With PBEsol, we obtain for BaSr2ZnSi2O8 in P-3m1 (-1.5% (11-20) biaxial strain) a static dielectric constant of 21.7.
Calculations on In3AlP4 in I-42m (-0.8% biaxial strain in the (100) plane) with PBEsol (remark: doubtful) yield a static dielectric constant of 12.9.
With r2SCAN, we obtain for ordered Zr0.75Ti0.25O2 in P-43m a static dielectric constant of 29.3.
Calculations on MgLa2HfO6 in R-3 (at the lattice parameters of MgLa2GeO6) with LDA+U yield a static dielectric constant of 31.2.
Calculations on Ba4Nb2O9 in P63/m with r²SCAN+D3(BJ) yield a static dielectric constant of 17.6.
Calculations on ordered Rb0.8K0.2H in R-3m with PBEsol yield a static dielectric constant of 8.4.
Calculations on wurtzite MgSe in P63mc with PBEsol+D4 yield a static dielectric constant of 7.2.
Calculations on Ba4Bi3SbO10 in P1 with r2SCAN yield a static dielectric constant of 25.6.
Calculations on Th2NAsO in P3m1 (+1% (0001) biaxial strain) with PBEsol (remark: doubtful) yield a static dielectric constant of 26.3.
With PBEsol, we obtain for CO2 in C2 (-1% (001) biaxial strain) a static dielectric constant of 5.5. Measurements on unstrained CO2 (Pa-3) find a static permittivity of 2.12 (polycrystal, 96% dense, time-domain reflectometry).
Calculations on PbBiO2F in P21/m (uniaxial strain ∥ [001]: -1.5%) with r2SCAN yield a static dielectric constant of 26.8.
With r2SCAN, we obtain for Sr2TaNbF14 in Pm (-1.5% biaxial strain in the (001) plane) a static dielectric constant of 8.2.
Calculations on CdY4Se7 in Cm with PBEsol (remark: doubtful) yield a static dielectric constant of 20.9.
Calculations on RbLiZrF6 in P312 with r²SCAN+D3(BJ)-ATM yield a static dielectric constant of 5.7.
Calculations on Rb2H2SSe in Pm with PBEsol yield a static dielectric constant of 6.7.
Calculations on ordered Sr0.75Ca0.25S in Pm-3m with SG4 yield a static dielectric constant of 12.8.
Calculations on BaCa2Sb2 in P-3m1 with PBEsol yield a static dielectric constant of 14.6.
With r2SCAN, we obtain for γ-Ge3N4 (ε = +3% along [111], all other strain components zero) a static dielectric constant of 15.7. As measured, Ge3N4 (amorphous) has a static permittivity of 8 (film, vapor deposited, average over growth temperatures).
With PBEsol, we obtain for quartz-type GeO2 (-3% (0001) biaxial strain) a static dielectric constant of 6.6. As measured, unstrained GeO2 (P42/mnm) has a static permittivity of 14.5 (single crystal, in the basal plane, infrared reflectance).
With r²SCAN+D4, we obtain for MgCdZnO3 in P-3m1 (uniaxial strain ∥ [0001]: -2%) a static dielectric constant of 16.2.
With r²SCAN+D3(BJ)-ATM, we obtain for CsKTe in F-43m a static dielectric constant of 6.0.
Calculations on Cs2SnHgCl6 in R-3 with PBEsol yield a static dielectric constant of 21.8.
Calculations on BaSrAuSb in F-43m with PBEsol (remark: doubtful) yield a static dielectric constant of 34.6.
With r²SCAN+D3(BJ), we obtain for Al2SnSe in I-42d a static dielectric constant of 13.8.